First-principles data

Measurements on AlO3Sc (Pnma) find a volume of 9.30 Å³/atom (293 K, diffraction). DFT-r2SCAN predicts that AlO3Sc (P63cm, #185) has a volume of 10 Å³ per atom.
DFT-PBE gives YOs2 (Fd-3m) a volume of 18 Å³ per atom.
As measured, NaSbF6 (Fm-3m) has a volume of 17.13 Å³/atom (diffraction). DFT-r2SCAN predicts that NaSbF6 (Fm-3m) has a volume of 18 Å³ per atom.
r2SCAN+rVV10 predicts that Rh3Si2Te4 (Pbca, #61) has a volume of 20 Å³ per atom.
In the lab, TlBr (Pm-3m) shows a volume of 31.52 Å³/atom (diffraction). r2SCAN+rVV10 gives CsCl-type TlBr (Pm-3m) a volume of 31 Å³ per atom.
When Mo2S4V (C2/m) is measured, the volume is 16.03 Å³/atom (diffraction). DFT-r2SCAN predicts that Mo2S4V (C2/m, #12) has a volume of 17 Å³ per atom.
r2SCAN+rVV10 gives BaI5Y (P21/m, #11) a volume of 42 Å³ per atom.
DFT-r2SCAN predicts that GaSi2Zr (Cmcm, #63) has a volume of 18 Å³ per atom.
r2SCAN+rVV10 predicts that Ca2MgSb2 (Pnma, #62) has a volume of 29 Å³ per atom.
vdW-DF-cx gives Se4Tl2Zn (P1, #1) a volume of 26 Å³ per atom.
DFT-r2SCAN gives Cu4RhZn (Cmmm, #65) a volume of 12 Å³ per atom.
When PdS6Ta2 (C2/m) is measured, the volume is 19.25 Å³/atom (diffraction). r2SCAN+rVV10 predicts that PdS6Ta2 (C2/m, #12) has a volume of 20 Å³ per atom.